Within HSE, RuNi₂Pt₂Pd [I4mm] is found to have a density of states within about 0.4 eV of the Fermi level of 0.501 states/eV per atom, a spin polarisation near the Fermi level of -3.64 % and a largest spin moment on one atom of 1.244 μB.
Within DFT-LDA, TiNb3S8 [P-3m1] (-3% biaxial strain in the (0001) plane, other dimensions held) is found to have a density of states within about 0.4 eV of the Fermi level of 0.457 states/eV per atom.
Within r²SCAN, La₃YAu₄Pb₄ [C2/m] is found to have a density of states within about 0.4 eV of the Fermi level of 0.371 states/eV per atom.
Si₅Ge₆C [Pm] (under 6 GPa) was studied in r²SCAN, where its density of states within about 0.4 eV of the Fermi level equals 0.053 states/eV per atom.
Sc₄BiSe₃ [Fmmm] was studied in GGA-PBEsol, where its density of states within about 0.4 eV of the Fermi level equals 0.566 states/eV per atom.
H₆NiO₃F₃ [R3m] was studied in vdW-DF-C09, where its density of states within about 0.4 eV of the Fermi level equals 0.197 states/eV per atom, its spin polarisation near the Fermi level equals 97.66 % and its largest spin moment on one atom equals 0.782 μB.
IrCr₂SbO₈ [Cmmm] (at the lattice parameters of IrCr₂BiO₈) was studied in GGA-PBEsol, where its density of states within about 0.4 eV of the Fermi level equals 0.287 states/eV per atom, its spin polarisation near the Fermi level equals 76.26 % and its largest spin moment on one atom equals 2.379 μB.
NbWCu2Al4 [C2] was studied in GGA-PBEsol, where its density of states within about 0.4 eV of the Fermi level equals 0.596 states/eV per atom.
MnGeSe₄ [P2/m] (ferromagnetic) was studied in v2-sregTM, where its density of states within about 0.4 eV of the Fermi level equals 0.339 states/eV per atom, its spin polarisation near the Fermi level equals -0.92 % and its largest spin moment on one atom equals 2.834 μB.
Within HSE, NbSn₃S₂Se₆ [P2/m] is found to have a density of states within about 0.4 eV of the Fermi level of 0.122 states/eV per atom.
Zr₃PtPdNiCd₃ [P6̄2m] (at the lattice parameters of Zr₃PtPdNiAl₃) was studied in GGA-PBEsol, where its density of states within about 0.4 eV of the Fermi level equals 0.701 states/eV per atom.
RhCoRu2Ni2 [Cm] was studied in DFT-LDA, where its density of states within about 0.4 eV of the Fermi level equals 1.500 states/eV per atom, its spin polarisation near the Fermi level equals -5.77 % and its largest spin moment on one atom equals 1.088 μB.
V₃IrRh [I4mm] was studied in r²SCAN, where its density of states within about 0.4 eV of the Fermi level equals 0.950 states/eV per atom and its energy relative to the Cmmm order equals 2.930 meV/atom.
Within HISS, Au₈Zn₂Al [C2/m] ((100) biaxial strain, ε_∥ = -3%, ε_⊥ = 0) is found to have a density of states within about 0.4 eV of the Fermi level of 0.213 states/eV per atom.
ordered GeS₀.₂₅Se₁.₅Te₀.₂₅ [P3m1] (at the lattice parameters of Pt₄SSe₆Te) was studied in HSE06+D3(BJ) (remark: doubtful: it relaxed to a cell whose proportions differ from the given one's by over 8%), where its density of states within about 0.4 eV of the Fermi level equals 0.317 states/eV per atom.
Mn₅Ga₂Ge [I4̄m2] was studied in HSE (remark: not the ground state), where its density of states within about 0.4 eV of the Fermi level equals 0.405 states/eV per atom and its largest spin moment on one atom equals 4.445 μB.
Hf₂NbCo₉ [R3̄m] was studied in r²SCAN, where its density of states within about 0.4 eV of the Fermi level equals 1.311 states/eV per atom.
Within N12-SX, TaMoSi₂C₄ [P3m1] (ordered P3m1 structure with 10% unlike-atom pairs) is found to have a density of states within about 0.4 eV of the Fermi level of 0.238 states/eV per atom.
Within r2SCAN-L, AuAgSn₄ [Imma] is found to have a density of states within about 0.4 eV of the Fermi level of 0.434 states/eV per atom.
Mo₂Pd₃Au₃ [Pmmn] was studied in GGA-PBEsol, where its density of states within about 0.4 eV of the Fermi level equals 1.047 states/eV per atom, its spin polarisation near the Fermi level equals 5.76 % and its largest spin moment on one atom equals 0.588 μB.
V₃Si₅C₈ [P3m1] was studied in vdW-DF2, where its density of states within about 0.4 eV of the Fermi level equals 0.446 states/eV per atom and its largest spin moment on one atom equals 0.543 μB.
Within GGA-PBEsol, BiTe [P6₃/mmc] is found to have a density of states within about 0.4 eV of the Fermi level of 0.551 states/eV per atom and an energy relative to the rocksalt structure of 43.13 meV/atom.
CeNiAlGa3 [Cmcm] (on the lattice of CeNiAlSi3) was studied in r²SCAN, where its density of states within about 0.4 eV of the Fermi level equals 1.101 states/eV per atom.
Within GGA-PBEsol, ordered ZrIn₀.₅Al₀.₂₅Ga₀.₂₅ [Cmmm] (under biaxial strain of +2% in the (001) plane) is found to have a density of states within about 0.4 eV of the Fermi level of 0.689 states/eV per atom, an energy relative to the unstrained cell of 10.31 meV/atom and a mean in-plane stress, positive in tension of 3.954 GPa.
Within GGA-PBEsol, U2RhIn8 [P4/mmm] (remark: not the ground state) is found to have a density of states within about 0.4 eV of the Fermi level of 1.394 states/eV per atom, a spin polarisation near the Fermi level of 58.20 % and a largest spin moment on one atom of 2.154 μB. Measurements on it find an ordered moment of 1.7 μB (single crystal, for U, single-crystal neutron diffraction).
Within TPSS, ordered GaP₀.₅As₀.₅ [P3̄m1] (at the lattice parameters of Al₂PAs) is found to have a density of states within about 0.4 eV of the Fermi level of 0.341 states/eV per atom.
Tl-2212 (Ba₂CaCu₂Tl₂O₈) (+1.6% axial strain in the [100] direction) was studied in GGA-PBEsol, where its density of states within about 0.4 eV of the Fermi level equals 0.154 states/eV per atom, its energy relative to the unstrained cell equals 1.251 meV/atom and its uniaxial stress, positive in tension equals 1.989 GPa.
Within DFT-LDA, Cu6ZnO8 [Fm-3m] (-1.5% uniaxial strain along [111]) is found to have a density of states within about 0.4 eV of the Fermi level of 0.471 states/eV per atom.
Within N12, AuSbAs [P2₁3] is found to have a density of states within about 0.4 eV of the Fermi level of 0.402 states/eV per atom.
HfZr2CrC4 [P-1] (P-1 order) was studied in GGA-PBEsol, where its density of states within about 0.4 eV of the Fermi level equals 0.383 states/eV per atom, its spin polarisation near the Fermi level equals 43.94 %, its largest spin moment on one atom equals 1.485 μB and its energy relative to the C2/m order equals 10.11 meV/atom.
ScPd₄ZnGa₂ [Immm] was studied in r²SCAN, where its density of states within about 0.4 eV of the Fermi level equals 0.350 states/eV per atom and its energy relative to the P4/mmm order with 100% unlike pairs equals 17.67 meV/atom.
ordered BaSn₀.₇₅Ge₂.₂₅ [Cm] (+1.6% axial strain in the [001] direction) was studied in HSE, where its density of states within about 0.4 eV of the Fermi level equals 0.349 states/eV per atom, its energy relative to the unstrained cell equals 1.442 meV/atom and its uniaxial stress, positive in tension equals 1.022 GPa.